DFT results

With r2SCAN+rVV10, we obtain for beta-lead(II) oxide [Pbcm] (+3.6% biaxial strain in the (100) plane) a cell parameter a of 5.802 Å, a unit-cell parameter b of 5.701 Å, a unit cell dimension c of 4.891 Å, a density of 9.164 g cm⁻³, a mean nearest-neighbor separation of 2.228 Å and a minimum first-shell coordination distance d_min of O of 2.228 Å. Experiment gives PbO (Pbcm) a = 5.489, b = 5.891, c = 4.775 Å (diffraction, on the paper's own axes). Experiment gives unstrained PbO (yellow, orthorhombic (massicot), Pbcm) a density of 9.64 g/cm³ (303 K, X-ray). With PBEsol, we obtain for K2CAs2 [I4/mmm] a cell parameter a of 6.559 Å, a density of 1.986 g cm⁻³ and a mean nearest-neighbor separation of 2.397 Å. With HSE06+D3, we obtain for C4H12P10S8 [P-1] (at 2 GPa) a cell parameter a of 5.743 Å, a unit-cell parameter b of 8.261 Å, a unit cell dimension c of 11.28 Å, a density of 2.065 g cm⁻³ and a mean nearest-neighbor separation of 1.599 Å. With r2SCAN, we obtain for CaTiPb2O6 [P4mm] (+0.75% biaxial strain in the (001) plane) a cell parameter a of 3.935 Å, a unit cell dimension c of 9.068 Å, a density of 7.077 g cm⁻³, a mean nearest-neighbor separation of 2.075 Å, a minimum first-shell coordination distance d_min of Ti of 1.734 Å and a longest Ti bond length in the first coordination shell of 1.734 Å. Calculations on PbSi5 [Fmm2] (at 2 GPa) with r2SCAN yield a cell parameter a of 3.951 Å, a unit-cell parameter b of 9.523 Å, a unit cell dimension c of 29.96 Å, a density of 4.097 g cm⁻³, a mean nearest-neighbor separation of 2.387 Å and a minimum first-shell coordination distance d_min of Pb of 2.583 Å. Calculations on hexagonal barium fluoride (at 8 GPa) with r2SCAN yield a cell parameter a of 4.316 Å, a unit cell dimension c of 5.634 Å, a density of 6.405 g cm⁻³, a mean nearest-neighbor separation of 2.600 Å, a minimum first-shell coordination distance d_min of Ba of 2.492 Å and a longest Ba bond length in the first coordination shell of 2.492 Å. As measured, BaF2 (fluorite, Fm-3m) at ambient pressure has a density of 4.886 g/cm³ (298 K, X-ray density). With PBE, we obtain for Al10Ni2MnMo2 [Cm] a cell parameter a of 5.146 Å, a unit-cell parameter b of 17.27 Å, a unit cell dimension c of 5.072 Å and a lattice angle β of the conventional cell of 97.80 °. Calculations on Pt2Al3 [P-3m1] with r2SCAN yield a cell parameter a of 4.210 Å, a unit cell dimension c of 5.186 Å, a density of 9.827 g cm⁻³, a mean nearest-neighbor separation of 2.511 Å, a minimum first-shell coordination distance d_min of Pt of 2.493 Å and a longest Pt bond length in the first coordination shell of 2.981 Å. As measured, it has a = 4.209 Å (hexagonal). As measured, Pt2Al3 (phase not stated) has a density of 9.862 g/cm³ (phase stable below 1794 K, X-ray).